| compound | symmetry | system | functional | remark | result | experimental value |
|---|---|---|---|---|---|---|
| hexagonal Sc$_{12}$Ir$_{2}$Te$_{3}$Se | #174 | - | DFT-PBEsol | - | ΔE$_{f}$ -0.89 eV/atom | - |
| rhombohedral AgNiTe$_{2}$ | #166 | neutral nickel self-interstitial, calculated in a cell of 28 atoms | DFT (LDA) | - | density of electronic states g(E) within roughly 0.4 eV on either side of the Fermi level 0.578 states/eV per atom | - |
| tetragonal KNaSmNbO$_{5}$ | #129 | - | DFT-PBEsol | - | maximum local spin moment 4.991 μB | - |
| orthorhombic La$_{2}$Nb$_{25}$C$_{27}$ | #71 | closely spaced dopants | DFT-HSE06 | doubtful: it includes the strain energy of another functional's geometry | pair interaction energy (negative = attractive) -0.826 eV | - |
| Ruddlesden–Popper Sr$_{3}$Ti$_{2}$O$_{7}$ | - | - | mBEEF | - | calculated largest energy gap near the Fermi level 2.419 eV; calculated energy separation between the highest filled and lowest empty states 2.419 eV | band gap 3.2 eV (layered perovskite) |
| orthorhombic Ba$_{2}$Ta$_{2}$O$_{7}$ | #63 | - | DFT-r2SCAN | - | lattice parameter a 4.042 angstrom; b-axis length 27.37 angstrom; c-axis lattice parameter 5.882 angstrom | - |
| monoclinic SiS$_{2}$ | #14 | molybdenum replacing silicon, sublattice concentration 1/12 | r2SCAN+rVV10 | - | total spin magnetic moment of the cell 2 μB; maximum local spin moment 1.303 μB | - |
| NiAs-type IrSn | - | - | SOGGA | - | atomic volume 19.0 Å^3/atom | volume 19.05 Å³/atom (diffraction) |
| (001)-oriented orthorhombic Au$_{2}$GeSb surface | #59 | t$_{film}$ = 14.8 Å | PET-MAD-S 1.6 (machine-learned potential) | - | surface energy 0.42 J m-2 | - |
| CaRuNiSi2 | I-4m2 | - | DFT-PBEsol | - | density of electronic states g(E) within roughly 0.4 eV on either side of the Fermi level 0.429 states/eV per atom | - |
| tetragonal Fe$_{2}$SiGe | #123 | - | DFT-HSE06 | doubtful | density of electronic states g(E) within roughly 0.4 eV on either side of the Fermi level 0.094 states/eV per atom | - |
| rhombohedral Sn$_{2}$Te$_{3}$ | #166 | - | PET-OMAD-S (machine-learned potential) | doubtful: it includes the strain energy of another functional's geometry | ΔE$_{f}$ -0.21 eV/atom | - |
| In4AlN2As3 | R3m | (11-20) surface, 7.8 Å film | DFT-HSE06 | doubtful: it includes the strain energy of another functional's geometry | surface energy 0.36 J m-2 | - |
| tetragonal Ta$_{5}$W$_{4}$Al | #123 | - | EAM (force field) | - | lowest ω$_{opt}$(Γ) (< 0 if imaginary) 45.29 cm-1 | - |
| Mg$_{8}$SiSn$_{3}$ | - | (111)-oriented film, ~12 Å thick, outermost Mg replaced by Zn | DFT-HSE06 | - | electron affinity (EA) 4.34 eV | - |
| monoclinic Sb$_{2}$SeTe$_{2}$ | #12 | isolated sheet, 1-layer slab | HSE06+D3 | - | calculated E$_{gap}$ 1.02 eV | bulk Sb2SeTe2 (alloy, R-3m): band gap 0.38 eV (4.2 K, infrared transmission) |